Crystal	Symmetry	Case	Method	Result	measured
ScAl	R-3m	under +4.5% of biaxial strain in the (111) plane	PBEsol	lattice parameter a 4.943 angstrom; unit-cell parameter c 5.761 angstrom	-
In2NAs	R3m, No. 160	-	PBEsol	lattice parameter a 3.858 angstrom; unit-cell parameter c 19.77 angstrom; density 6.227 g/cm³; mean nearest-neighbour distance 2.289 angstrom; shortest interatomic distance 2.158 angstrom	-
WIr3O8	Cmmm	P substituting for O (site 1 of 3), 1 in 16	PBE	lattice parameter a 6.674 angstrom; cell parameter along the b axis 6.553 angstrom; unit-cell parameter c 6.391 angstrom; average distance from the impurity site to the 3 nearest atoms 2.124 angstrom; volume change per atom 4.029 %	-
Cd2AsCl	P3m1	-	PBE	lattice parameter a 4.513 angstrom; unit-cell parameter c 7.075 angstrom; density 4.461 g/cm³; mean nearest-neighbour distance 2.651 angstrom; shortest interatomic distance 2.574 angstrom	-
Sc4Ir7Si6	Im-3m, No. 229	Sb_Si center, 1 in every 12 substituted	PBE	lattice parameter a 8.113 angstrom; average distance from the impurity site to the 5 nearest atoms 2.667 angstrom; volume change per atom 1.785 %	-
GeO (germanium(II) oxide)	P4/nmm, No. 129	-	rVV10	lattice parameter a 3.654 angstrom; unit-cell parameter c 4.503 angstrom; density 4.896 g/cm³; mean nearest-neighbour distance 2.105 angstrom; mean separation ⟨d⟩ between germanium and its 4 closest neighbors 2.105 angstrom	-
LiInTe2 (lithium indium telluride)	P3m1, No. 156	-	PBEsol	lattice parameter a 4.505 angstrom; unit-cell parameter c 7.276 angstrom	-
Ca3NAs	Pnma	-	PBEsol	lattice parameter a 6.659 angstrom; cell parameter along the b axis 9.460 angstrom; unit-cell parameter c 6.659 angstrom; density 3.312 g/cm³; mean nearest-neighbour distance 2.513 angstrom; shortest interatomic distance 2.377 angstrom	a = 6.725, b = 9.54, c = 6.73 Å (diffraction, on the paper's own axes)
magnesium metagermanate ilmenite	-	-	PBEsol	lattice parameter a 4.970 angstrom; unit-cell parameter c 13.79 angstrom; density 4.894 g/cm³; mean nearest-neighbour distance 1.910 angstrom; shortest interatomic distance 1.881 angstrom	a = 4.932, c = 13.723 Å (ilmenite, 40 K, X-ray powder diffraction), density 4.97 g/cm³ (ilmenite)
ordered Mg0.6Zn0.4O	I4/mmm, No. 139	-	r²SCAN	lattice parameter a 2.992 angstrom; unit-cell parameter c 21.16 angstrom	-
InAlAsSb	Pmm2, No. 25	-	PBE	lattice parameter a 4.354 angstrom; cell parameter along the b axis 4.401 angstrom; unit-cell parameter c 6.191 angstrom	-
Fe4PbAs	P4mm, No. 99	-	PBEsol	lattice parameter a 3.829 angstrom; unit-cell parameter c 6.024 angstrom; density 9.504 g/cm³; mean nearest-neighbour distance 2.460 angstrom; mean separation ⟨d⟩ between lead and its 9 closest neighbors 2.735 angstrom	-
MoCrAlC	P63mc	-	PBEsol	lattice parameter a 2.913 angstrom; unit-cell parameter c 13.02 angstrom	-
PbSnTe2	C2/m	-	PBE	lattice parameter a 15.22 angstrom; cell parameter along the b axis 4.588 angstrom; unit-cell parameter c 7.955 angstrom; density 7.059 g/cm³; mean nearest-neighbour distance 3.227 angstrom; β (conventional cell) 100.1 deg	-
tetragonal Na3PS4	P-421c	-	PBE	lattice parameter a 7.004 angstrom; unit-cell parameter c 7.150 angstrom; density 2.161 g/cm³; mean nearest-neighbour distance 2.370 angstrom; mean separation ⟨d⟩ between phosphorus and its 4 closest neighbors 2.068 angstrom	a = 6.959, c = 7.083 Å (300 K, diffraction); Na3PS4 (cubic, I-43m): density 2.2 g/cm³ (approximate value)
SiSe2	Ibam	-	PBE+D3(BJ)	lattice parameter a 5.855 angstrom; cell parameter along the b axis 9.481 angstrom; unit-cell parameter c 5.838 angstrom	a = 6.003 Å (quoted from Pearson's Handbook, on the paper's own axes)
MgVCrO4	Imma, No. 74	Pb_V center, 1 in every 4 substituted	PBEsol	lattice parameter a 6.074 angstrom; cell parameter along the b axis 5.972 angstrom; unit-cell parameter c 8.367 angstrom; average distance from the impurity site to the 6 nearest atoms 2.329 angstrom; volume change per atom 5.595 %	-
SrAg2	Imma	-	PBE	lattice parameter a 4.849 angstrom; cell parameter along the b axis 7.771 angstrom; unit-cell parameter c 8.389 angstrom; density 6.374 g/cm³; mean nearest-neighbour distance 3.003 angstrom; shortest interatomic distance 2.831 angstrom	a = 4.817, b = 7.71, c = 8.263 Å (diffraction, on the paper's own axes)
Ni2Au2In3Sn3	P3m1, No. 156	Ga_Sn center (site 3 of 3), Ga doping level: 16.7%	PBEsol	lattice parameter a 4.241 angstrom; average distance from the impurity site to the 9 nearest atoms 2.849 angstrom; volume change per atom -1.186 %	-
ordered Ta0.5Nb0.5S2	P-3m1, No. 164	Br_S center (site 1 of 4), Br doping level: 4.17%	PBE+D3(BJ)	lattice parameter a 3.337 angstrom; unit-cell parameter c 23.16 angstrom; average distance from the impurity site to the 3 nearest atoms 2.734 angstrom; volume change per atom 1.228 %	-
GaAs (gallium(III) arsenide)	-	(10-10) slab, with a thickness of about 10 Å	LDA	lattice parameter a 3.969 angstrom; cell parameter along the b axis 6.544 angstrom; mean nearest-neighbour distance 2.400 angstrom; z_max − z_min of the atomic positions 8.463 angstrom	-
FeMoSi2	-	(001) slab, thickness: approx. 9 Å, indexing: ordered cell	PBEsol	lattice parameter a 4.621 angstrom; cell parameter along the b axis 4.650 angstrom; mean nearest-neighbour distance 2.351 angstrom; z_max − z_min of the atomic positions 8.008 angstrom	-
Zn5S4Te	Cm	P substituting for S (site 2 of 4), 1 in 12	PBEsol	lattice parameter a 6.693 angstrom; cell parameter along the b axis 3.864 angstrom; unit-cell parameter c 16.27 angstrom; average distance from the impurity site to the 4 nearest atoms 2.281 angstrom; volume change per atom -0.095 %	-
Li4C2PN3	Amm2, No. 38	-	PBEsol	lattice parameter a 5.690 angstrom; cell parameter along the b axis 5.631 angstrom; unit-cell parameter c 8.967 angstrom; density 1.442 g/cm³; mean nearest-neighbour distance 1.607 angstrom; mean nearest-neighbour (NN) separation for carbon 1.229 angstrom	-